First-principles data

| Formula | Space group | Case | observed | Theory | Remark | Computed E<sub>gap</sub> [eV] |
|---|---|---|---|---|---|---|
| BaCdF4 | P4/mmm | - | - | LDA | - | 3.83 |
| zincblende CdS | - | at 2 GPa | CdS (sphalerite, F-43m) at ambient pressure: band gap 2.42 eV (298 K) | GW (G0W0@PBEsol) | - | 1.98 |
| Li1 Na2 | I4/mcm, tetragonal | - | - | optB88-vdW | - | 0.00 |
| wurtzite BeS | P6<sub>3</sub>mc, hexagonal | - | BeS (F-43m): band gap 5.5 eV | PBE0 | - | 5.35 |
| hcp Cd | - | - | band gap 0 eV (a metal, no gap) | r²SCAN+D3(BJ) | - | 0.00 |
| fluorite-type SrCl<sub>2</sub> | - | - | band gap 7.5 eV | GW (G0W0@LDA) | doubtful: the step to a band edge, which was taken from another method's bands, may not hold here | 7.71 |
| In2 Ni3 Sn1 | P-6m2, hexagonal | - | - | optB86b-vdW | - | 0.00 |
| Al1 B1 N2 | R3m, rhombohedral | +1.6% equibiaxial strain in (0001) | - | HSE06@PBE | - | 4.53 |
| Se1 Zn1 | - | uniaxial strain ε = +2% along [001] | Se1 Zn1 (F-43m): band gap 2.7 eV (p-type) | GW (G0W0@PBE) | - | 2.30 |
| A-La<sub>2</sub>O<sub>3</sub> | - | uniaxial strain ε = -3.6% along [0001] | unstrained La2O3 (P-3m1): band gap 5.4 eV (single crystal, optical absorption edge) | LDA | - | 3.58 |
| Nb3Al | Immm | on the lattice of Mo3Al | unstrained Nb3Al (phase not stated): band gap 0 eV (a metal, no gap) | PBE | - | 0.00 |
| F4 Mg1 Zn1 | I4<sub>1</sub>md, tetragonal | - | - | PBE | - | 4.61 |
| Al1 Sb1 | - | +5.4% [001]/[110] shear strain | unstrained Al1 Sb1 (F-43m): band gap 1.58 eV (indirect) | HSEsol | - | 1.38 |
| Mg2 N2 Sr1 | P-3m1, trigonal | - | - | B3LYP | - | 3.55 |
| Si3 Sn1 | P3m1, trigonal | -1% equibiaxial strain in (0001) | - | r2SCAN | doubtful: the gap is so narrow that the bands may be crossed or inverted | 0.07 |
| Al2 Rh1 Ru1 | P4/mmm, tetragonal | - | - | PBEsol | - | 0.00 |
| zinc-blende GaAs | F-43m | +0.75% shear strain between [110] and [001] | unstrained GaAs (zincblende, F-43m): band gap 1.4 eV | GW (G0W0@PBE) | - | 0.83 |
| alpha-Sn | Fd-3m | -2.4% uniaxial strain along [110], other dimensions held | unstrained Sn (α, Fd-3m): band gap 0.0 eV (300 K) | r2SCAN | - | 0.00 |
| Bi1 Co1 Ti1 | F-43m, cubic | - | - | GW (G0W0@PBE) | - | 1.27 |
| cubic antiperovskite Na<sub>3</sub>OCl | - | +1.5% equibiaxial strain in (001) | - | GW (G0W0@PBE) | - | 4.01 |
| niningerite (MgS) | - | - | - | HSE06@PBE | - | 3.90 |
| Cu2O | Pn-3m | - | band gap 2.17 eV (300 K, direct) | LDA (VWN) | - | 0.59 |
| B1 Ga1 P1 Sb1 | P3m1, trigonal | - | - | r²SCAN+D3(BJ) | - | 0.90 |
| Ge1 Si3 | P3m1, trigonal | -1.5% uniaxial deformation along [0001], cell otherwise fixed | - | GW (G0W0@PBE) | - | 0.77 |